Calculated properties

Ni3N4 (space group Fd-3m, no. 227), lattice parameters set to Ni3O4 values
functional: PET-OMAD-S (machine-learned potential)
G_Hill: 12.52 GPa
VRH Young's modulus: 36.77 GPa
c11: 200.9 GPa
c12: 196.5 GPa
c44: 31.86 GPa

Y2GeSiO7 (space group Cm, no. 8), under uniaxial strain of -1% in the [001] direction
functional: MACE-MPA-0+D3(BJ) (machine-learned potential)
cell volume per atom: 14 Å3/atom

Mn2Cu3 (space group I4/mmm, no. 139), under uniaxial strain of +0.5% in the [100] direction
functional: GGA-PBEsol
length of lattice vector c: 13.66 angstrom
ρ: 8.128 g/cm³
⟨dNN⟩: 2.511 angstrom
shortest Mn–neighbor distance in the first coordination shell: 2.516 angstrom
d_max from Mn to its first coordination shell: 3.013 angstrom
average transverse strain: -0.251 %

InGaN2 (space group P3m1, no. 156), under uniaxial strain of -3% in the [1-100] direction
functional: HSE06@PBE
calculated Eg (direct): 1.013 eV
experiment: In0.5Ga0.5N (alloy, wurtzite, P63mc): band gap 1.75 eV (film, 295 K, optical absorption)

HfSeTe, sheet
functional: PW91
remark: without LO-TO splitting
top zone-centre optical mode: 201 1/cm

Ag3Hg (space group Pm-3m, no. 221)
functional: GGA-PBEsol
cell volume per atom: 18 Å3/atom

WMoGe2Si2 (space group Cm, no. 8)
functional: BLYP
remark: doubtful: it includes the strain energy of another functional's geometry
E_f: 0.2 eV/atom

GeSb2Te4, atomically thin sheet
functional: GGA-PBEsol
remark: doubtful
electron affinity (EA): 4.2 eV